{"compound": "SrTh2GeSe3", "space_group": "Cc", "method": "r2SCAN+rVV10", "cell volume per atom [Å3/atom]": 26.0}
{"compound": "CuCoMnF6", "space_group": "P1", "method": "r2SCAN+U", "cell volume per atom [Å3/atom]": 12.3}
{"compound": "Hg2PtF6", "space_group": "R-3", "method": "r2SCAN+rVV10", "cell volume per atom [Å3/atom]": 15.4}
{"compound": "K4V5O14", "space_group": "C2", "method": "r2SCAN+rVV10", "cell volume per atom [Å3/atom]": 16.2}
{"compound": "K2AgFeBr6", "space_group": "P2_1/c", "method": "r2SCAN+rVV10", "cell volume per atom [Å3/atom]": 28.4}
{"compound": "KNiPO4", "space_group": "Pna21", "experiment": "volume = 14.12 Å³/atom (diffraction)", "method": "r2SCAN+U", "cell volume per atom [Å3/atom]": 13.9}
{"compound": "KTlFe2O4", "space_group": "R-3", "method": "DFT (r2SCAN)", "cell volume per atom [Å3/atom]": 15.8}
{"compound": "LiLaSiO4 (lithium lanthanum orthosilicate)", "space_group": "I-4", "method": "hybrid DFT (HSE06)", "cell volume per atom [Å3/atom]": 12.3}